Calculated properties

monoclinic mercury(II) cyanamide [No. 14], (010)-plane biaxial strain: +1.5%; r²SCAN+rVV10; lattice constant a 5.569 angstrom; cell length b 6.913 angstrom; c lattice constant 6.825 angstrom; theoretical density 6.533 g/cc; average distance from each atom to its closest neighbor 1.434 angstrom; shortest C–X distance (X in the first shell) 1.186 angstrom; vs experimental value: HgCN2 (P21/c): a = 5.552 Å (diffraction by Liu et al., on the paper's own axes)
Sc2SiTe [R-3m], +1% biaxial strain in the (10-10) plane; DFT-r2SCAN; lattice constant a 3.981 angstrom; c lattice constant 20.33 angstrom; theoretical density 4.348 g/cc; average distance from each atom to its closest neighbor 2.791 angstrom; shortest Te–X distance (X in the first shell) 2.997 angstrom; maximum first-shell bond length around tellurium 3.012 angstrom
orthorhombic GaAlNP [No. 17]; DFT-r2SCAN; lattice constant a 4.932 angstrom; cell length b 4.940 angstrom; c lattice constant 4.969 angstrom; theoretical density 3.887 g/cc; average distance from each atom to its closest neighbor 2.068 angstrom
trigonal ordered Cd$_{0.25}$Zn$_{0.75}$S$_{0.25}$Se$_{0.75}$ [No. 156]; DFT-HSE06; lattice constant a 4.046 angstrom; c lattice constant 13.38 angstrom; theoretical density 5.055 g/cc; average distance from each atom to its closest neighbor 2.450 angstrom
trigonal beryllium zinc telluride (BeZn$_2$Te$_3$) [No. 156], pressure: 1 GPa; DFT-r2SCAN; lattice constant a 4.193 angstrom; c lattice constant 10.29 angstrom; theoretical density 5.537 g/cc; average distance from each atom to its closest neighbor 2.532 angstrom
L12 TiPt3 [Pm-3m]; DFT-r2SCAN; lattice constant a 3.921 angstrom; theoretical density 17.44 g/cc; average distance from each atom to its closest neighbor 2.772 angstrom; shortest Pt–X distance (X in the first shell) 2.772 angstrom; maximum first-shell bond length around platinum 2.772 angstrom; vs experimental value: a = 3.89 Å (L1_2)
rhombohedral cadmium aluminum bismuth telluride (CdAlBiTe) [No. 160]; DFT-r2SCAN; lattice constant a 4.545 angstrom; c lattice constant 22.49 angstrom; theoretical density 5.892 g/cc; average distance from each atom to its closest neighbor 2.734 angstrom
tetragonal KNaLiVTe$_4$ [No. 82]; DFT-r2SCAN; lattice constant a 7.800 angstrom; c lattice constant 9.096 angstrom; theoretical density 3.783 g/cc; average distance from each atom to its closest neighbor 2.774 angstrom
tetragonal AuIn$_3$As$_2$Te$_2$ [No. 115], pressure: 8 GPa; DFT-r2SCAN; lattice constant a 4.254 angstrom; c lattice constant 12.19 angstrom; theoretical density 7.128 g/cc; average distance from each atom to its closest neighbor 2.585 angstrom; shortest In–X distance (X in the first shell) 2.559 angstrom; maximum first-shell bond length around indium 2.720 angstrom
orthorhombic B$_4$PAsSb$_2$ [No. 25], pressure: 12 GPa; DFT-r2SCAN; lattice constant a 3.406 angstrom; cell length b 3.410 angstrom; c lattice constant 9.709 angstrom; theoretical density 5.782 g/cc; average distance from each atom to its closest neighbor 2.066 angstrom; shortest P–X distance (X in the first shell) 1.985 angstrom
Fr6Te2SeS [P3]; DFT-HSE06; lattice constant a 9.795 angstrom; c lattice constant 6.091 angstrom; theoretical density 5.592 g/cc; average distance from each atom to its closest neighbor 3.430 angstrom
wurtzite cadmium telluride [No. 186]; DFT-r2SCAN; lattice constant a 4.631 angstrom; c lattice constant 7.597 angstrom; theoretical density 5.648 g/cc; average distance from each atom to its closest neighbor 2.839 angstrom; mean Te–neighbor distance (4 nearest neighbors) 2.840 angstrom; vs experimental value: a = 4.57, c = 7.47 Å (wurtzite, 298 K), density = 5.9 g/cm³ (wurtzite, 300 K)
triclinic scandium dioxide [No. 2], +3% uniaxial deformation along [001]; DFT-r2SCAN; lattice constant a 3.452 angstrom; cell length b 5.224 angstrom; c lattice constant 6.258 angstrom; theoretical density 3.852 g/cc; average distance from each atom to its closest neighbor 1.910 angstrom; shortest Sc–X distance (X in the first shell) 2.036 angstrom
MoPt2-type WPt$_2$; DFT-r2SCAN; lattice constant a 2.771 angstrom; cell length b 3.957 angstrom; c lattice constant 8.298 angstrom; theoretical density 20.95 g/cc; average distance from each atom to its closest neighbor 2.729 angstrom; shortest Pt–X distance (X in the first shell) 2.708 angstrom
GeSiC2 [R3m], at 20 GPa; DFT-r2SCAN; lattice constant a 3.060 angstrom; c lattice constant 15.70 angstrom; theoretical density 4.880 g/cc; average distance from each atom to its closest neighbor 1.728 angstrom; shortest Si–X distance (X in the first shell) 1.871 angstrom; maximum first-shell bond length around silicon 1.871 angstrom
hexagonal Nb$_4$B$_2$SnTe [No. 187]; DFT-r2SCAN; lattice constant a 3.419 angstrom; c lattice constant 13.17 angstrom; theoretical density 7.966 g/cc; average distance from each atom to its closest neighbor 2.441 angstrom; shortest B–X distance (X in the first shell) 2.281 angstrom; maximum first-shell bond length around boron 2.292 angstrom